| Crystal | Symmetry | Method | Volume [Å³ per atom] | observed |
|---|---|---|---|---|
| AlSnIrO$_6$ | P-31c | r2SCAN | 10.5 | - |
| Tl$_4$MnIn$_3$S$_8$ | R-3m | r2SCAN | 23.5 | - |
| Zr4C3As | P63/mmc | r2SCAN | 14.7 | - |
| TlCu$_2$AlTe$_4$ | I-42m | r²SCAN+rVV10 | 28.9 | - |
| C7H3N2NaO6 | P3121 | r²SCAN+rVV10 | 10.8 | - |
| Ag$_2$CoV$_2$S$_6$ | C2/m | r2SCAN | 19.3 | - |
| C7H9N2O4P | P-1 | r²SCAN+rVV10 | 9.5 | volume 10.05 Å³/atom (298 K, diffraction) |
| Ba$_5$MgGa$_2$ | I4/mcm | r2SCAN | 44.5 | - |
| BaAlGe | P2$_1$3 | r2SCAN | 28.8 | - |
| UNp$_2$Pu$_3$N$_6$ | C2/m | r2SCAN | 15.1 | - |
| ZnFe$_2$(PO$_4$)$_2$ | C2/c | r²SCAN+U | 11.2 | - |
| TlSr(CO$_3$)$_2$ | C2/c | r2SCAN | 13.9 | - |
| La$_6$ScSe$_8$ | Fm-3m | r²SCAN+rVV10 | 29.1 | - |
| Li3Mg2UO6 | C2/m | r²SCAN+U | 10.3 | - |
| Cs$_2$La$_2$HfS$_6$ | C2/m | r²SCAN+rVV10 | 32.1 | - |
| Tl$_5$AgI$_6$ | C2/m | r²SCAN+rVV10 | 39.0 | - |
| CrPSe$_3$ | Pnma | r²SCAN+rVV10 | 21.6 | - |
| ordered YAs$_{0.25}$P$_{0.75}$ | Cmmm | r2SCAN | 23.4 | - |
| Ca$_2$PdNbO$_6$ | P2$_1$/m | r2SCAN | 12.1 | - |
| Ti3Mn2Rh | P4/mmm | r2SCAN | 13.7 | - |
| Na$_4$Mn$_3$CrSe$_8$ | R-3m | r2SCAN | 21.2 | - |
| MgMn$_4$O$_8$ | R-3m | r²SCAN+U | 11.2 | - |
| Sr$_3$Ag$_4$Zn$_4$ | Immm | r2SCAN | 24.0 | - |
| PdTi$_2$S$_4$ | Fd-3m | r2SCAN | 18.4 | - |
| SrAgSCl | R-3m | r²SCAN+rVV10 | 24.8 | - |
| Ba$_3$Rh$_3$In | Cmcm | r2SCAN | 27.5 | - |
| BaPd3Ag9 | C2/m | r2SCAN | 19.0 | - |
| Hg$_5$S$_4$Cl$_2$ | Cm | r²SCAN+rVV10 | 26.5 | - |
| Cd$_5$GeCl$_{12}$ | C2/m | r²SCAN+rVV10 | 24.8 | - |
| ScAl$_3$ (scandium trialuminide) | R-3m | r2SCAN | 17.1 | - |
| Ag$_5$Au$_5$In | P-1 | r2SCAN | 18.4 | - |
| FeMoO₄F | No. 15 | r²SCAN+U | 14.4 | - |